Computed values

Compound, Space group, System, experiment, Functional, Remark, Result
Al, -, (001)-plane biaxial strain: +0.75%, "unstrained Al (Fm-3m): plasma energy = 12.5 eV (298 K, intraband Drude strength, optical), plasma energy = 12.5 eV (Drude fit to optical data), plasma energy = 14.8 eV, product of resistivity and mean free path = 7.6 10⁻¹⁶ Ω m² (single crystal, by Fuchs' model, residual resistivity against thickness)", PBE+D4, -, "density of states within about 0.2 eV of the Fermi level 0.380 states/eV per atom; mean Fermi velocity 14.86 10⁵ m/s; Drude plasma energy (mean over directions) 12.43 eV; Drude plasma energy (in the basal plane) 12.49 eV; Drude plasma energy (along c) 12.29 eV; resistivity times mean free path, ρλ (mean over directions) 5.000 10⁻¹⁶ Ω m²"
YGa2, No. 191, -, -, optB88-vdW, -, density of states within about 0.2 eV of the Fermi level 0.405 states/eV per atom; mean Fermi velocity 6.340 10⁵ m/s
MoPt, No. 51, (010)-plane biaxial strain: +2.25%, -, DFT-PBEsol, -, "density of states within about 0.2 eV of the Fermi level 0.705 states/eV per atom; mean Fermi velocity 4.000 10⁵ m/s; Drude plasma energy (mean over directions) 5.123 eV; resistivity times mean free path, ρλ (mean over directions) 9.358 10⁻¹⁶ Ω m²; energy relative to the unstrained cell 29.08 meV/atom; mean in-plane stress, positive in tension 13.42 GPa"
Ti2In, No. 139, -, -, DFT-r2SCAN, -, "density of states within about 0.2 eV of the Fermi level 1.071 states/eV per atom; mean Fermi velocity 2.643 10⁵ m/s; Drude plasma energy (mean over directions) 3.882 eV; Drude plasma energy (in the basal plane) 4.138 eV; resistivity times mean free path, ρλ (mean over directions) 11.16 10⁻¹⁶ Ω m²; resistivity times mean free path, ρλ (in the basal plane) 9.554 10⁻¹⁶ Ω m²"
tetragonal Pt2Si, -, -, -, DFT-PBEsol, -, "density of states within about 0.2 eV of the Fermi level 0.249 states/eV per atom; mean Fermi velocity 10.50 10⁵ m/s; Drude plasma energy (mean over directions) 7.252 eV; Drude plasma energy (in the basal plane) 6.052 eV; Drude plasma energy (along c) 9.193 eV; resistivity times mean free path, ρλ (mean over directions) 10.81 10⁻¹⁶ Ω m²"
Ti2CuGa, No. 123, -, -, vdW-DF, -, density of states within about 0.2 eV of the Fermi level 0.970 states/eV per atom
MoPt2-type VPt2, -, -, -, WC, -, density of states within about 0.2 eV of the Fermi level 0.677 states/eV per atom; mean Fermi velocity 4.697 10⁵ m/s
Heusler YCu2In, Fm-3m, -, -, SCAN, -, density of states within about 0.2 eV of the Fermi level 0.309 states/eV per atom; mean Fermi velocity 7.352 10⁵ m/s
ZrTiN2, No. 166, -, -, DFT-r2SCAN, -, density of states within about 0.2 eV of the Fermi level 0.396 states/eV per atom; mean Fermi velocity 6.730 10⁵ m/s
SrAg2Ge2, No. 139, fixed SrAg2Si2 cell, -, rev-vdW-DF2, -, density of states within about 0.2 eV of the Fermi level 0.291 states/eV per atom
VWC, No. 31, -, -, LDA (VWN), -, density of states within about 0.2 eV of the Fermi level 0.513 states/eV per atom
A15 Ta3Au, -, -, -, DFT (LDA), -, density of states within about 0.2 eV of the Fermi level 1.379 states/eV per atom
CaCu5-type LaCu5, P6/mmm, -, -, DFT-PBE, -, density of states within about 0.2 eV of the Fermi level 0.649 states/eV per atom
Ge2Si, No. 225, -, -, DFT-r2SCAN, -, density of states within about 0.2 eV of the Fermi level 0.463 states/eV per atom; mean Fermi velocity 12.71 10⁵ m/s
RuNbN2, P-6m2, -, -, DFT-PBE, -, density of states within about 0.2 eV of the Fermi level 0.920 states/eV per atom; mean Fermi velocity 2.534 10⁵ m/s
gray tin (Sn), -, under 2 GPa, -, PBE+D3(BJ), -, density of states within about 0.2 eV of the Fermi level 0.043 states/eV per atom
InAuPtSn, No. 156, -, -, DFT-PBE, -, density of states within about 0.2 eV of the Fermi level 0.458 states/eV per atom; mean Fermi velocity 8.349 10⁵ m/s
Al3P2Sb, No. 156, fixed Al3P2As cell, -, DFT-PBEsol, -, density of states within about 0.2 eV of the Fermi level 0.079 states/eV per atom
D022-TiGa3, No. 139, "+1% biaxial strain in (001), no Poisson relaxation", -, DFT-PBEsol, -, "density of states within about 0.2 eV of the Fermi level 0.376 states/eV per atom; mean Fermi velocity 5.335 10⁵ m/s; Drude plasma energy (mean over directions) 4.551 eV; Drude plasma energy (in the basal plane) 4.709 eV; Drude plasma energy (along c) 4.218 eV; resistivity times mean free path, ρλ (mean over directions) 14.41 10⁻¹⁶ Ω m²"
TiCuAl2, P4/mmm, -, -, DFT-r2SCAN, -, density of states within about 0.2 eV of the Fermi level 0.493 states/eV per atom; mean Fermi velocity 4.112 10⁵ m/s
AgIn3, P-6m2, -, -, DFT-PBE, -, density of states within about 0.2 eV of the Fermi level 0.388 states/eV per atom
fluorite-type AuGa2, -, +1.5% strain applied along the [001] axis, -, PBE+D4, -, "density of states within about 0.2 eV of the Fermi level 0.312 states/eV per atom; mean Fermi velocity 11.04 10⁵ m/s; energy relative to the unstrained cell 0.667 meV/atom; uniaxial stress, positive in tension 0.719 GPa"
rutile IrO2, -, (001)-plane biaxial strain: -1.2%, -, DFT-PBEsol, -, "density of states within about 0.2 eV of the Fermi level 0.461 states/eV per atom; Drude plasma energy (mean over directions) 4.009 eV; Drude plasma energy (in the basal plane) 4.286 eV; Drude plasma energy (along c) 3.388 eV; resistivity times mean free path, ρλ (mean over directions) 11.73 10⁻¹⁶ Ω m²; resistivity times mean free path, ρλ (in the basal plane) 10.68 10⁻¹⁶ Ω m²"
LaRu2Ge2, No. 139, -, -, DFT-PBEsol, -, "density of states within about 0.2 eV of the Fermi level 0.466 states/eV per atom; Drude plasma energy (mean over directions) 4.125 eV; Drude plasma energy (in the basal plane) 3.228 eV; Drude plasma energy (along c) 5.497 eV; resistivity times mean free path, ρλ (mean over directions) 16.28 10⁻¹⁶ Ω m²; resistivity times mean free path, ρλ (in the basal plane) 25.31 10⁻¹⁶ Ω m²"
TiNbTaAl5, P4/mmm, -, -, revPBE+SOC, doubtful, density of states within about 0.2 eV of the Fermi level 0.357 states/eV per atom
B2 RhAl, No. 221, -, -, revPBE, -, "density of states within about 0.2 eV of the Fermi level 0.258 states/eV per atom; mean Fermi velocity 5.293 10⁵ m/s; Drude plasma energy (mean over directions) 4.931 eV; resistivity times mean free path, ρλ (mean over directions) 16.94 10⁻¹⁶ Ω m²"
rock-salt LaS, No. 225, (001)-plane biaxial strain: +3%, -, DFT-r2SCAN, -, "density of states within about 0.2 eV of the Fermi level 0.603 states/eV per atom; mean Fermi velocity 6.672 10⁵ m/s; Drude plasma energy (mean over directions) 5.540 eV; Drude plasma energy (in the basal plane) 5.411 eV; Drude plasma energy (along c) 5.790 eV; resistivity times mean free path, ρλ (mean over directions) 11.96 10⁻¹⁶ Ω m²"
hexagonal HfB2, -, under 10 GPa, -, DFT-r2SCAN, -, "density of states within about 0.2 eV of the Fermi level 0.093 states/eV per atom; Drude plasma energy (mean over directions) 4.933 eV; Drude plasma energy (in the basal plane) 5.022 eV; Drude plasma energy (along c) 4.752 eV; resistivity times mean free path, ρλ (mean over directions) 21.29 10⁻¹⁶ Ω m²; resistivity times mean free path, ρλ (in the basal plane) 20.57 10⁻¹⁶ Ω m²"
AgTi3, I4/mmm, on the lattice of AgAl3, -, DFT-r2SCAN, -, density of states within about 0.2 eV of the Fermi level 1.472 states/eV per atom; mean Fermi velocity 1.876 10⁵ m/s
NaIn, No. 227, -, -, DFT-PBEsol, -, "density of states within about 0.2 eV of the Fermi level 0.233 states/eV per atom; mean Fermi velocity 7.455 10⁵ m/s; Drude plasma energy (mean over directions) 3.698 eV; resistivity times mean free path, ρλ (mean over directions) 29.02 10⁻¹⁶ Ω m²"
anti-CdI2-type Ta2C, -, (0001)-plane biaxial strain: -2.4%, -, RPBE, -, "density of states within about 0.2 eV of the Fermi level 0.226 states/eV per atom; energy relative to the unstrained cell 29.25 meV/atom; mean in-plane stress, positive in tension -14.12 GPa"
Ag, -, -, -, DFT (LDA), doubtful, density of states within about 0.2 eV of the Fermi level 0.257 states/eV per atom